Li6CdCl8 in Fm-3m | DFT (PBE) | electron effective mass 0.46 m_e
Al2 N1 P1 in No. 156, ε_biax = -1.5% in the (10-10) plane | optB86b-vdW | energy relative to the unstrained cell 5.337 meV/atom | mean in-plane stress, positive in tension -3.772 GPa
NbP in I41md | PET-OMat-S (machine-learned potential) | volume 16.2 Å³/atom
Ge1 Sb2 Se2 Te2 in No. 119 | r2SCAN meta-GGA | volume 29.4 Å³/atom
Hg6 Mg1 S1 Se1 Te6 Zn1 in No. 160, ε_biax = +1.5% in the (0001) plane | DFT (PBEsol) | strain normal to the (0001) plane -1.194 %
C40 tantalum disilicide in No. 181, +3% axial strain in the [1-100] direction | r2SCAN meta-GGA | mean transverse strain -0.452 %
WSiAs in P4/nmm | PET-OMAD-S (machine-learned potential) | elastic constant C44 102.1 GPa | Poisson's ratio (Hill average) 0.315 | longitudinal speed of sound in a polycrystal 5.150 km/s | transverse speed of sound in a polycrystal 2.678 km/s | elastic Debye temperature 360.7 K
Li2TaNbO6 in R-3, -1% biaxial strain in the (0001) plane | PET-MAD-S 1.6 (machine-learned potential) | volume 10.4 Å³/atom
Ga10 Hf1 Mn2 Sr1 in No. 47, ε_biax = -1.2% in the (001) plane | DFT-LDA | lattice constant a 4.086 Å | lattice constant b 6.647 Å | lattice constant c 8.351 Å | density 7.857 g/cm³ | mean distance to the nearest neighbour 2.535 Å | shortest distance from Mn to its first shell of neighbours 2.392 Å
ordered In0.5Ga0.5N in No. 156 | HSE06@PBE | theoretical smallest direct gap 1.257 eV [observed: In0.5Ga0.5N (alloy, wurtzite, P63mc): band gap 1.75 eV (film, 295 K, optical absorption)]
Ta1 W1 in No. 10 | DFT (PBEsol) | volume 16.5 Å³/atom
In2Au2O3S3 in C2, +2% biaxial strain in the (100) plane | DFT (PBEsol) | lattice constant a 13.10 Å | lattice constant b 4.120 Å | lattice constant c 8.519 Å | density 7.141 g/cm³ | mean distance to the nearest neighbour 2.092 Å | shortest distance from O to its first shell of neighbours 2.081 Å